Calculated properties

Q: What does DFT-HSE06 give for rhombohedral CaAl9Bi2Sb7Te [R3m]?
A: The calculated E_g^dir is 0.79 eV.

Task: estimate the DFT-HSE06 result for cubic Cs2Mg8Te9 [Pm-3m].
Answer: calculated E_g^dir 1.77 eV

Q: What does HSE06+D3 give for rhombohedral Bi2Te2Se [R-3m]?
A: The calculated E_g^dir is 0.39 eV, the calculated fundamental gap including spin–orbit effects is 0.35 eV, the mass density is 8.18 g cm⁻³ and the energy above the convex hull of competing phases is -12 meV atom⁻¹.
Measurements on Bi2Te2Se (R-3m) find a band gap of 0.28 eV (kawazulite, rhombohedral tetradymite-type, 295 K, infrared transmission), a band gap of 0.3 eV (kawazulite, rhombohedral tetradymite-type, single crystal, 295 K, infrared reflectance with Kramers-Kronig analysis) and a density of 8.08 g/cm³ (kawazulite, calculated from X-ray cell).

Task: estimate the DFT-r2SCAN result for CuGaS2 [Pca21].
Answer: calculated E_g^dir 1.33 eV
In the lab, CuGaS2 (chalcopyrite, I-42d) shows a band gap of 2.5 eV (298 K, direct).

Q: What does HSE06+D3 give for InAs (indium(III) arsenide)?
A: The calculated E_g^dir is 0.60 eV and the mass density is 5.76 g cm⁻³.
Experimentally, it has a band gap of 0.36 eV (zinc blende) and a density of 5672 kg/m³ (cubic -43m).

Q: What does DFT-r2SCAN give for tetragonal Hg3BeS4 [I-42m]?
A: The calculated E_g^dir is 0.79 eV.

Task: estimate the DFT-HSE06 result for spinel Co3Se4 [Fd-3m].
Answer: calculated E_g^dir 1.81 eV

Q: What does DFT-HSE06 give for Ag2ZnPtO4 [P2/m]?
A: The calculated E_g^dir is 2.23 eV, the calculated fundamental gap including spin–orbit effects is 1.46 eV, the mass density is 8.62 g cm⁻³ and the energy above the convex hull of competing phases is -31 meV atom⁻¹.

Task: estimate the r²SCAN+U result for paramontroseite vanadium(IV) oxide.
Answer: calculated E_g^dir 1.13 eV

Q: What does DFT-HSE06 give for orthorhombic Cs3CdGaTe4 [P212121]?
A: The calculated E_g^dir is 2.69 eV, the mass density is 4.28 g cm⁻³ and the energy above the convex hull of competing phases is 17 meV atom⁻¹.

Q: What does DFT-HSE06 give for monoclinic BS (boron monosulfide) [C2/m]?
A: The calculated E_g^dir is 3.92 eV.

Q: What does DFT-HSE06 give for orthorhombic CuMgHg2GaTe5 [C2221]?
A: The calculated E_g^dir is 0.94 eV.

Task: estimate the DFT-HSE06 result for tetragonal BeCl2 (beryllium dichloride) [P42/nmc].
Answer: calculated E_g^dir 6.62 eV

Task: estimate the DFT-HSE06 result for orthorhombic Be2Ge3O8 [Pmn21].
Answer: calculated E_g^dir 3.90 eV

Task: estimate the DFT-HSE06 result for Ca2Ge3O8 [C2/m].
Answer: calculated E_g^dir 5.38 eV

Task: estimate the DFT-HSE06 result for tetragonal Ba2SiSb4 [I-42d].
Answer: calculated E_g^dir 0.62 eV